compound  space group  system  measured  method  remark  result
rhombohedral LaScPS  R3m  on the lattice of LaYPS  -  DFT-PBEsol  -  in-plane ρλ product 18.16 10⁻¹⁶ Ω m²; ρλ along the c-axis 16.61 10⁻¹⁶ Ω m²
tetragonal Ga4AlN5  I-4m2  at 8 GPa  Al0.2Ga0.8N (alloy, P63mc): optical gap 3.88 eV (film, 298 K, n-type, on sapphire, transmission cut-off near 320 nm, optical transmission)  DFT-HSE06  -  calculated bandgap 3.70 eV
orthorhombic KRb3Cl4F4  Amm2  +5.4% shear strain between [001] and [100]  -  DFT-HSE06  -  lowest optical phonon frequency at Γ (imaginary shown as negative) 48.93 cm-1
cubic Sr3BiBr3  Pm-3m  -  -  HISS  -  lowest optical phonon frequency at Γ (imaginary shown as negative) 39.55 cm-1
rhombohedral BaCdSe2O6  R-3  -  BaCdSe2O6 (Pnma): volume 16.10 Å³/atom (273 K, diffraction)  DFT (LDA)  -  volume per atom 15.7 Å3/atom
trigonal Ta3Ge2Sn  P3m1  -  -  DFT (LDA)  -  density of states within about 0.4 eV of the Fermi energy 0.724 states/eV per atom
tetragonal Sc2PdAg  P4/mmm  -  -  WC  -  density of states within about 0.2 eV of the Fermi energy 0.857 states/eV per atom; Fermi velocity averaged over the Fermi surface 4.467 10⁵ m/s
trigonal BaMgS2O8  P-3m1  -  -  DFT-HSE06  -  volume per atom 14.1 Å3/atom
tetragonal BeGeP2  I-42d  -  -  PET-OMat-S (machine-learned potential)  -  volume per atom 17.7 Å3/atom
B3 beryllium telluride  -  -1% uniaxial strain along [001]  BeTe (F-43m): highest zone-centre phonon 461 cm⁻¹ (film, Raman scattering)  DFT-PBEsol  without LO-TO splitting  ω_max(Γ) 474 cm-1
trigonal In2AlN3  P3m1  -1.5% uniaxial strain along [0001]  -  DFT-HSE06  -  calculated bandgap 1.45 eV
MnCrB2  Amm2  -  -  TPSS  -  density of states within about 0.2 eV of the Fermi energy 0.630 states/eV per atom; Fermi velocity averaged over the Fermi surface 2.771 10⁵ m/s; spin polarization near the Fermi level 16.12 %; largest local magnetic moment (spin contribution) 1.891 Bohr magnetons